DFT results

* IrPd3Si4 (space group Pm, monoclinic): DFT-r2SCAN calculated E_g 0.0 eV
* PbSnO3 (space group Amm2, orthorhombic): WC calculated E_g 0.9 eV; vs experimental value: PbSnO3 (Fd-3m): band gap 2.8 eV (powder, UV-vis diffuse reflectance)
* PbCd2SeTe2 (space group Imm2): DFT-PBEsol calculated E_g 0.9 eV
* ordered YSc2.5Ga0.5N4 (space group P4/mmm, tetragonal): DFT-PBE calculated E_g 0.1 eV